First-principles data

Task: estimate the DFT (PBEsol) result for Au3Cu (space group Pm-3m) (remark: doubtful).
Answer: density of states within about 0.2 eV of the Fermi energy 0.264 states/eV per atom

Q: What does revPBE give for PdNi3Ge4 (space group Pm) (uniaxial strain ε = -1.6% along [100])?
A: The density of states within about 0.2 eV of the Fermi energy is 0.338 states/eV per atom, the energy difference ΔE with respect to the unstrained lattice is 1.586 meV per atom and the σ_uniaxial (tensile > 0) is -1.888 GPa.

Q: What does DFT (PBE) give for RuRhNiAl3 (space group P4mm)?
A: The density of states within about 0.2 eV of the Fermi energy is 0.281 states/eV per atom, the direction-averaged ωp is 4.299 eV, the ħω_p,ab is 4.524 eV, the ωp ∥ c is 3.808 eV, the orientation-averaged ρλ product is 16.73 10⁻¹⁶ Ω m² and the (ρλ)_ab is 14.23 10⁻¹⁶ Ω m².

Q: What does revTPSS give for Co2PI (space group P-6m2) (at 5 GPa)?
A: The density of states within about 0.2 eV of the Fermi energy is 0.709 states/eV per atom and the avg. Fermi velocity vF is 3.224 10⁵ m/s.

Q: What does DFT-LDA give for ZrPtSe4 (space group P2/m) (using the TiPtSe4 cell parameters) (remark: doubtful)?
A: The density of states within about 0.2 eV of the Fermi energy is 0.172 states/eV per atom.

Task: estimate the vdW-DF2 result for a nanosheet of WReSe4.
Answer: density of states within about 0.2 eV of the Fermi energy 0.514 states/eV per atom

Task: estimate the rVV10 result for TiSi2C3 (space group P3m1).
Answer: density of states within about 0.2 eV of the Fermi energy 0.392 states/eV per atom

Q: What does DFT (PBEsol) give for BiSbO4 (space group P-4m2)?
A: The density of states within about 0.2 eV of the Fermi energy is 0.266 states/eV per atom.

Q: What does DFT-LDA give for Cu5NiSn2 (space group Pmm2) (+0.8% uniaxial strain along [010])?
A: The density of states within about 0.2 eV of the Fermi energy is 0.350 states/eV per atom.

Q: What does PW91 give for BaPd2As2 (space group I4/mmm) (initial structure: C2/m) (remark: doubtful)?
A: The density of states within about 0.2 eV of the Fermi energy is 0.456 states/eV per atom.

Q: What does DFT (PBEsol) give for Zr2NbV2Re (space group C2/m) (+3% biaxial strain parallel to (010))?
A: The density of states within about 0.2 eV of the Fermi energy is 1.163 states/eV per atom, the energy difference ΔE with respect to the unstrained lattice is 20.53 meV per atom and the direction-averaged in-plane stress σip (positive for tension) is 6.080 GPa.

Q: What does LAK give for PdPtSbI (space group P3m1)?
A: The density of states within about 0.2 eV of the Fermi energy is 0.425 states/eV per atom and the avg. Fermi velocity vF is 4.621 10⁵ m/s.

Task: estimate the DFT (PBE) result for WMoN (space group I41md).
Answer: density of states within about 0.2 eV of the Fermi energy 0.624 states/eV per atom

Q: What does r2SCAN meta-GGA give for a nanosheet of Ti3Se5S (strained +1.5% along both in-plane axes)?
A: The density of states within about 0.2 eV of the Fermi energy is 0.125 states/eV per atom.

Q: What does DFT (PBEsol) give for CoCu (space group P-6m2) (+2% uniaxial strain along [11-20], other dimensions held)?
A: The density of states within about 0.2 eV of the Fermi energy is 1.052 states/eV per atom, the avg. Fermi velocity vF is 3.051 10⁵ m/s, the spin polarisation in the vicinity of the Fermi level is -66.18 %, the largest local magnetic moment (spin contribution) is 1.579 μB and the energy difference ΔE with respect to the unstrained lattice is 3.725 meV per atom.

Q: What does DFT (PBEsol) give for FeCoPt (space group I4mm) (using the FeCoNi cell parameters)?
A: The density of states within about 0.2 eV of the Fermi energy is 1.491 states/eV per atom, the avg. Fermi velocity vF is 2.889 10⁵ m/s, the spin polarisation in the vicinity of the Fermi level is 34.89 %, the largest local magnetic moment (spin contribution) is 1.660 μB, the direction-averaged ωp is 6.736 eV and the ħω_p,ab is 7.147 eV.

Q: What does DFT (PBEsol) give for Nb2W2Mo (space group Cm) (+1.5% biaxial strain parallel to (001))?
A: The density of states within about 0.2 eV of the Fermi energy is 0.514 states/eV per atom, the energy difference ΔE with respect to the unstrained lattice is 8.346 meV per atom and the direction-averaged in-plane stress σip (positive for tension) is 5.664 GPa.

Task: estimate the DFT (PBE) result for Fe4Co3 (space group R-3m).
Answer: density of states within about 0.2 eV of the Fermi energy 1.118 states/eV per atom, spin polarisation in the vicinity of the Fermi level -60.85 % and largest local magnetic moment (spin contribution) 2.575 μB

Task: estimate the DFT-LDA result for δ-YH2 (space group Fm-3m).
Answer: density of states within about 0.2 eV of the Fermi energy 0.227 states/eV per atom, avg. Fermi velocity vF 6.275 10⁵ m/s, polycrystalline shear modulus in the Voigt-Reuss-Hill approximation 53.71 GPa, Young's modulus E in the Hill approximation 134.9 GPa, elastic tensor component C11 137.7 GPa and elastic tensor component C12 69.28 GPa
In experiments on it, the shear modulus is 56.6 GPa (polycrystal, resonant ultrasound spectroscopy) and the Young's modulus is 139 GPa (polycrystal, resonant ultrasound spectroscopy).

Task: estimate the DFT-LDA result for NaCl-type cupric oxide.
Answer: density of states within about 0.2 eV of the Fermi energy 0.678 states/eV per atom and avg. Fermi velocity vF 4.926 10⁵ m/s

Q: What does vdW-DF-cx give for PtSe2 (space group P-3m1) (on the lattice of PtS2)?
A: The density of states within about 0.2 eV of the Fermi energy is 0.277 states/eV per atom, the polycrystalline shear modulus in the Voigt-Reuss-Hill approximation is 59.97 GPa, the Young's modulus E in the Hill approximation is 161.2 GPa, the elastic tensor component C11 is 294.1 GPa, the elastic tensor component C12 is 140.0 GPa and the elastic tensor component C13 is 144.7 GPa.

Task: estimate the GFN1-xTB (tight binding) result for NbMoS3Se (space group P3m1) (-0.5% uniaxial strain along [1-100]).
Answer: density of states within about 0.2 eV of the Fermi energy 0.781 states/eV per atom, energy difference ΔE with respect to the unstrained lattice 0.120 meV per atom and σ_uniaxial (tensile > 0) -0.601 GPa

Q: What does SCAN give for MnPb (space group P213)?
A: The density of states within about 0.2 eV of the Fermi energy is 0.646 states/eV per atom, the spin polarisation in the vicinity of the Fermi level is -44.76 % and the largest local magnetic moment (spin contribution) is 3.755 μB.

Task: estimate the BLYP result for NbCo2Al (space group P4/mmm) (using the MoCo2Al cell parameters).
Answer: density of states within about 0.2 eV of the Fermi energy 0.672 states/eV per atom and avg. Fermi velocity vF 4.232 10⁵ m/s